{"compound": "orthorhombic Be2HgZnTe4", "space_group": "Pmm2", "method": "PET-OMAD-S (machine-learned potential)", "cell volume per atom [A^3/atom]": 26}
{"compound": "α-NiS", "space_group": "P63/mmc", "method": "HSEsol", "cell volume per atom [A^3/atom]": 13, "experimental value": "volume = 13.60 Å³/atom (diffraction)"}